Formula	Space group	System	measured	Method	Volume [A^3/atom]
CsO4Br	F-43m, cubic	-	CsO4Br (I41/amd): volume = 20.42 Å³/atom (diffraction)	SevenNet-l3i5 (machine-learned potential)	24.7
Rh2SnPb3	Pn-3m, cubic	-	-	DFT (r2SCAN)	23.5
scheelite-type ScVO4	-	-	ScVO4 (I41/amd): volume = 11.79 Å³/atom (296 K, diffraction)	DFT (PBEsol)	10.3
Pb3O4	Pbam	+4.5% uniaxial strain along [010]	unstrained Pb3O4 (P42/mbc): volume = 18.20 Å³/atom (293 K, diffraction)	DFT (PBEsol)	17.1
ordered LaP0.8As0.2	Immm, orthorhombic	-	-	DFT (r2SCAN)	28.3
SrCu2Sn2	C2/m	-1% uniaxial strain along [001]	-	hybrid DFT (HSE06)	22.5
Er2O2S	P-3m1, trigonal	-	-	DFT (PBEsol)	15.7
ordered Cd0.2Zn0.8Se	R3m, rhombohedral	-	-	r2SCAN+D3(BJ)	23.5
chalcopyrite CuGaTe2	-	-	-	PET-MAD-S 1.6 (machine-learned potential)	27.4
Ca2Os2SiGeC	Cm, monoclinic	-	-	r2SCAN+SOC	17.7
V2SiO5	I4_1/amd, tetragonal	-3% uniaxial strain along [001]	-	DFT (r2SCAN)	11.0
SrGeBr	R-3m	-	-	HISS	32.1
CoNiCu4	P2/m, monoclinic	-	-	DFT (PBEsol)	11.0
ordered InSeBr0.5I0.5	Cm, monoclinic	-	-	PET-OMat-S+D3(BJ) (machine-learned potential)	32.3
ordered Sr0.5Ca1.5Ag3In	Pm, monoclinic	-	-	DFT (PBEsol)	23.8
FeB-type HfSi	-	at 5 GPa	HfSi (Pnma) at ambient pressure: volume = 16.97 Å³/atom (diffraction)	PET-OMAD-S (machine-learned potential)	16.2